When CuF₃ in #182 is calculated with r2SCAN meta-GGA, the root-mean-square displacement of Cu along one axis at 0 K is 0.036 Å and the root-mean-square displacement of F along one axis at 0 K is 0.058 Å.
We ran r2SCAN+U shifted to the HSE06 gap on LiFe(AsO4)(CO3) in P1 and found that its α_dir(589 nm) is 3.1 per μm.
We ran r2SCAN meta-GGA on Ir-193 Mossbauer data on IrRh₂Co in #119 and found that its Ir quadrupole splitting is 0.37 mm/s, its Vzz at the Ir nucleus is 2.42 ×10²¹ V/m² and its electric field gradient asymmetry η at the iridium nucleus is 0.00.
We ran r2SCAN+U on CaEuH2Cl2 in P4mm and found that its Curie temperature (Tc) is 1.8 K, its T_MFA is 2.5 K, its θCW is 2.5 K, its total magnon bandwidth W_mag is 0.30 meV, its magnon stiffness is 0.64 meV Å² and its exchange stiffness parameter is 0.02 pJ/m.
We ran r2SCAN meta-GGA on Au-197 Mossbauer data on AuNb₄C₂ in #63 and found that its Au quadrupole splitting is 1.60 mm/s, its Vzz at the Au nucleus is 14.8 ×10²¹ V/m² and its electric field gradient asymmetry η at the gold nucleus is 0.33.
We ran r2SCAN meta-GGA on the InGaAs₂(110)–IrGa interface and found that its interfacial energy is 0.82 J/m².
When IrBaB in #64 is calculated with r2SCAN meta-GGA, the Vzz at the Ir nucleus is -53.8 ×10²¹ V/m² and the electric field gradient asymmetry η at the iridium nucleus is 0.23.
When AgMgCa₆ in #139 is calculated with r2SCAN meta-GGA, the bare plasma frequency ωpl is 3.26 eV, the rms electron group velocity at EF is 4.48 ×10⁵ m/s, the ρ0 × λ is 23.4 ×10⁻¹⁶ Ω m², the minimum unscreened plasma frequency is 2.11 eV, the max. plasma freq. is 3.70 eV and the resistivity × MFP along the best axis is 18.9 ×10⁻¹⁶ Ω m².
When an aluminum-for-silicon substitution adjacent to a boron-for-carbon substitution in 4H-SiC is calculated with HSE06 hybrid DFT (remark: shallow levels aren't counted), the highest stable charge state is 4 e and the minimum stable charge is -2 e.
When Zr4CoP in P4/mcc is calculated with r2SCAN with spin–orbit coupling, the magnetocrystalline anisotropy K is -0.48 MJ/m³ and the MCA energy is -0.33 meV per magnetic atom.
We ran r2SCAN with spin–orbit coupling on ScMnSi in P-62m and found that its magnetocrystalline anisotropy K is 0.078 MJ/m³ and its MCA energy is 0.024 meV per magnetic atom.
When NiRuSbO6 in P-31c is calculated with r2SCAN meta-GGA, the total magnon bandwidth W_mag is 42 meV and the max. magnon speed is 7.1 km/s.
When the LaVO₄(001) [P2₁/c]/Bi₂Te₃(0001) [R3̄m] interface is calculated with r2SCAN+rVV10 with HSE06 band edges, the valence band offset Ev(LaVO₄) − Ev(Bi₂Te₃) is -3.27 eV and the conduction band offset Ec(LaVO₄) − Ec(Bi₂Te₃) is 1.75 eV.
We ran r2SCAN with spin–orbit coupling on ZnMn3O7·3H2O in R-3 and found that its mL(Mn) with spins along the c direction is -0.014 Bohr magnetons and its local orbital moment on Mn for spin quantisation along the a axis is -0.012 Bohr magnetons.
We ran r2SCAN with HSE06 band edges on a promethium-for-barium substitution in BaGeF₆ in #166 (growth conditions giving the lowest defect formation energy) and found that its ΔEf(q = +1) with the Fermi energy at the VBM is -4.29 eV and its ΔEf(q = -1) with the Fermi energy at the VBM is 8.17 eV.
When Ir-193 Mossbauer data on PtIrRh₂ in #166 is calculated with r2SCAN meta-GGA, the Ir quadrupole splitting is 0.62 mm/s, the Vzz at the Ir nucleus is 4.03 ×10²¹ V/m² and the electric field gradient asymmetry η at the iridium nucleus is 0.00.
Experiment gives AgSbO3 (Fd-3m) an optical gap of 2.3 eV (at room temperature, by spectroscopic ellipsometry, on a polished pressed pellet). When AgSbO₃ in #227 (geometry: r2SCAN) is calculated with G0W0 from r2SCAN, the theoretical smallest direct band-gap energy Eg,dir is 2.74 eV.
We ran HSE06 hybrid DFT on V on Cu's site in CuHg2AlSe4 in I-4 (remark: further charges may be stable) and found that its transition level ε(+/2+) measured from the VBM is 0.46 eV and its transition level ε(+/2+) measured down from the CBM is 0.41 eV.
We ran r2SCAN with spin–orbit coupling on GaInMn₂O₆ in #146 and found that its magnetocrystalline anisotropy K is 0.051 MJ/m³ and its MCA energy is 0.017 meV per magnetic atom.
We ran r2SCAN meta-GGA on PbK₂P₄O₁₂ in #82 (evaluated at temperature T = 300 K) and found that its heat-capacity-weighted anharmonic phonon linewidth as a percentage of frequency is 4.1.
We ran r2SCAN meta-GGA on a neutral Ir vacancy in Bi3IrO7 in P-1 (site 1b at 0 0 0.5, Ir-rich) (remark: ends as Bi on Ir's site beside a vacancy of Bi) and found that its formation energy is 3.83 eV.
When ZrS₃/SnS₂ bilayer is calculated with r2SCAN+rVV10, the interface dipole potential step is -0.064 eV.
We ran HSE06 with spin–orbit coupling on an In₀.₁₂₅Al₀.₆₈₇₅Ga₀.₁₈₇₅N/InAlN (25% In) heterostructure on a (0001) GaN substrate and found that its conduction band offset Ec(In₀.₂₅Al₀.₇₅N) − Ec(In₀.₁₂₅Al₀.₆₈₇₅Ga₀.₁₈₇₅N) is -0.354 eV and its theoretical bandgap of In₀.₁₂₅Al₀.₆₈₇₅Ga₀.₁₈₇₅N is 3.979 eV.
When K3In3OsO8 in R-3m is calculated with r2SCAN shifted to the HSE06 gap, the theoretical optical absorption onset relative to Eg is 0.13 eV and the direct absorption edge (α = 10 μm⁻¹) is 4.10 eV.
When Bi₂CoTi₆ in #189 is calculated with r2SCAN with spin–orbit coupling, the magnetocrystalline anisotropy K is 0.075 MJ/m³ and the MCA energy is 0.019 meV per magnetic atom.
When La4RuCd in F-43m is calculated with r2SCAN meta-GGA, the number of interstitial electrons per formula unit is 0.10.
We ran r2SCAN+U on BiMn₂O₆P in #62 (evaluated at temperature T = 300 K) and found that its median lifetime of heat-carrying phonons along the direction of highest thermal conductivity is 1.9 ps.
We ran r2SCAN with spin–orbit coupling on Rh₂Cs₃O₄ in #63 and found that its magnetocrystalline anisotropy K is 0.44 MJ/m³ and its MCA energy is 0.26 meV per magnetic atom.
When GaZnBa₂ in #160 is calculated with r2SCAN+rVV10, the Vzz at the Zn nucleus is 9.24 ×10²¹ V/m², the electric field gradient asymmetry η at the zinc nucleus is 0.03, the Zn quadrupolar coupling magnitude is 27.2 MHz, the highest Zn NQR frequency is 8.17 MHz, the Vzz at the Ga nucleus is 1.36 ×10²¹ V/m² and the electric field gradient asymmetry η at the gallium nucleus is 0.31.
We ran HSE06 hybrid DFT on Ba2FeRhO6 in Fm-3m and found that its theoretical bandgap energy is 0.26 eV.
When VNbO₄ in #14 is calculated with r2SCAN+U, the largest gap in the phonon spectrum is 9 cm-1.
When P on Hg's site in Na4HgP2 in R-3m is calculated with HSE06 hybrid DFT, the transition level ε(0/+) measured from the VBM is 0.51 eV, the transition level ε(0/+) measured down from the CBM is 1.08 eV, the transition level ε(-/0) measured from the VBM is 1.44 eV and the transition level ε(-/0) measured down from the CBM is 0.14 eV.